crystal, space group, system, functional, remark, result, measured
monoclinic bismuth tellurobromide, P2₁/m, -, r2SCAN+D3(BJ), -, computed band-gap energy 1.53 eV, BiTeBr (P3m1): optical gap 0.55 eV (light polarised E parallel to c)
RbY2TlSe4, P-6m2, -, PET-MAD-S 1.6 (machine-learned potential), without LO-TO splitting, highest phonon wavenumber at q = 0 (without LO–TO splitting) 234 1/cm, -
tetragonal LaNb₂Ru₃, P4/mmm, -, r²SCAN, without LO-TO splitting, highest phonon wavenumber at q = 0 (without LO–TO splitting) 267 1/cm, -
orthorhombic LaAg₂Si₂, Fmmm, -, BLYP, -, average DOS within approximately ±0.4 eV of the Fermi level 0.288 states/eV per atom, -
MoRu5Si4, P4/mmm, -, BEEF-vdW, -, cell volume per atom 13.1 Å³ per atom, -
tetragonal Cu₂HgPbS₄, I4̄2m, 4 GPa, r2SCAN+SOC, -, average DOS within approximately ±0.2 eV of the Fermi level 0.170 states/eV per atom, -
GaAl3AsBi3, P3m1, -, MACE-MPA-0 (machine-learned potential), -, G_VRH 17.42 GPa; polycrystalline Young's modulus (Hill) 46.48 GPa; single-crystal elastic constant C11 66.95 GPa; single-crystal elastic constant C12 34.93 GPa; single-crystal elastic constant C13 33.65 GPa; single-crystal elastic constant C33 82.78 GPa, -
cubic VNi₅, F4̄3m, -, HSE, -, lowest zone-center optical phonon frequency (negative if imaginary) 65.04 1/cm, -
half-Heusler lithium zinc arsenide, F4̄3m, 1.5 GPa, B1WC, -, computed band-gap energy 1.67 eV, "LiZnAs (F-43m) at ambient pressure: band gap 1.51 eV (300 K, optical absorption edge)"
tetragonal Mg₂SnGeP₄, I4̄, -, r²SCAN, -, lowest zone-center optical phonon frequency (negative if imaginary) 101.4 1/cm; lattice thermal conductivity (κ_xx + κ_yy + κ_zz)/3 at room temperature 18.18 W/(m K); κ_L perpendicular to c at room temperature 17.56 W/(m K); lattice contribution to the c-axis thermal conductivity at room temperature 19.44 W/(m K); average lattice thermal conductivity of the isotopically pure crystal at room temperature 19.21 W/(m K), -
rock-salt cadmium oxide, -, [001] axis strained uniaxially by -1.6%, r2SCAN+D3(BJ), doubtful: the gap is so narrow that the bands may be crossed or inverted, computed minimum direct band gap 1.550 eV, "CdO (Fm-3m): smallest direct gap 2.29 eV (polycrystal, Burstein-shifted, degenerate n-type, 0.9-1.6e20 electrons per cm3, photocurrent quantum-yield spectra)"
trigonal IrAl, P3m1, -, GGA-PBEsol, -, computed band-gap energy 0.00 eV, -
cubic TiAuZn₂, Fm3̄m, -, MACE-MPA-0 (machine-learned potential), -, G_VRH 59.14 GPa; polycrystalline Young's modulus (Hill) 152.1 GPa; single-crystal elastic constant C11 160.1 GPa; single-crystal elastic constant C12 97.63 GPa; single-crystal elastic constant C44 90.53 GPa; polycrystalline Poisson's ratio ν (Hill average) 0.286, -
ScZrW4, F-43m, -, HSE, doubtful: it includes the strain energy of another functional's geometry, formation enthalpy -0.01 eV atom⁻¹, -
monoclinic Zr₄AuIn, P2/m, -, MN15-L, -, average DOS within approximately ±0.4 eV of the Fermi level 0.908 states/eV per atom, -
tetragonal Mg₂CdZnS₄, I4̄2m, -, PET-OMAD-S+D3(BJ) (machine-learned potential), -, lowest zone-center optical phonon frequency (negative if imaginary) 71.45 1/cm; lattice thermal conductivity (κ_xx + κ_yy + κ_zz)/3 at room temperature 7.512 W/(m K); κ_L perpendicular to c at room temperature 8.200 W/(m K); lattice contribution to the c-axis thermal conductivity at room temperature 6.136 W/(m K); average lattice thermal conductivity of the isotopically pure crystal at room temperature 7.698 W/(m K), -
tetragonal Mg₃BeN₂O, P4/mmm, -, r²SCAN, -, density 2.923 g/cm³; average distance from each atom to its closest neighbor 1.829 Å; a-axis lattice constant 3.076 Å; c-axis lattice parameter 7.559 Å; d_avg (Mg site to first-shell neighbours) 2.171 Å, -
monoclinic ordered Ga₀.₅Al₀.₅As, C2/m, -, r²SCAN, -, lowest zone-center optical phonon frequency (negative if imaginary) 58.02 1/cm; lattice thermal conductivity (κ_xx + κ_yy + κ_zz)/3 at room temperature 29.78 W/(m K); average lattice thermal conductivity of the isotopically pure crystal at room temperature 30.23 W/(m K), "Ga0.5Al0.5As (alloy, F-43m): thermal conductivity 11 W/(m K) (alloy)"
orthorhombic BaAgZn₂Ga, Imm2, 2 GPa, LDA, -, average DOS within approximately ±0.2 eV of the Fermi level 0.486 states/eV per atom, -
trigonal Mo₃S₃Se₂Te, P3m1, "+1.6% [11̄00] uniaxial strain, lateral dimensions fixed", BEEF-vdW, -, computed band-gap energy 0.00 eV, -
rhombohedral AgAl₄, R3̄m, [112̄0] axis strained uniaxially by +2%, PET-OMAD-S (machine-learned potential), -, lowest zone-center optical phonon frequency (negative if imaginary) 74.60 1/cm, -
tetragonal Sc₂Al₃, P4/m, -, rSCAN, -, average DOS within approximately ±0.2 eV of the Fermi level 0.568 states/eV per atom, -
tetragonal In₆PAs₃Sb₂, P4̄m2, -, r²SCAN, -, lowest zone-center optical phonon frequency (negative if imaginary) 34.78 1/cm; lattice thermal conductivity (κ_xx + κ_yy + κ_zz)/3 at room temperature 12.24 W/(m K); κ_L perpendicular to c at room temperature 13.51 W/(m K); lattice contribution to the c-axis thermal conductivity at room temperature 9.714 W/(m K); average lattice thermal conductivity of the isotopically pure crystal at room temperature 12.28 W/(m K), -
trigonal LaGa₂Ge₂, P3̄m1, -, MACE-MPA-0 (machine-learned potential), without LO-TO splitting, highest phonon wavenumber at q = 0 (without LO–TO splitting) 172 1/cm, -